cubic nickel selenide (NiSe) (No. 216)
functional: RPBE
density of states within about 0.2 eV of the Fermi level: 0.976 states/eV per atom
mean Fermi velocity: 5.427 10⁵ m/s

trigonal yttrium fluoride (YF3) (No. 164), under an applied pressure of 12 GPa
functional: PET-OMat-S+D3(BJ) (machine-learned potential)
lowest optical phonon at the zone centre (negative if imaginary): 125.2 cm⁻¹

trigonal Ga2PAs (No. 156)
functional: GFN1-xTB (tight binding)
volume: 23.2 Å³ per atom

Ti3HfCN3 (R3m)
functional: DFT-PBE
formation energy: -1.53 eV per atom

hexagonal lutetium gold germanide (LuAuGe) (No. 186), uniaxially strained by +0.75% along [11-20]
functional: PET-OMat-S (machine-learned potential)
volume: 20.3 Å³ per atom
experiment: unstrained LuAuGe (P63mc): volume = 19.68 Å³/atom (diffraction)

trigonal indium gallium telluride (In3GaTe4) (No. 156), (0001) in-plane biaxial strain of -3%
functional: PBE+D3(BJ)
hole mass (harmonic mean over directions): 0.180 m_e
energy relative to the unstrained cell: 13.89 meV/atom
mean in-plane stress, positive in tension: -2.212 GPa

InGaAlSb3 (P1), P1 order with 56% unlike pairs
functional: PET-OMAD-S (machine-learned potential)
energy relative to the Cm order: 0.163 meV/atom

niobium tin sulfide (NbSn3S8), ultrathin sheet
functional: DFT-r2SCAN
work function: 5.98 eV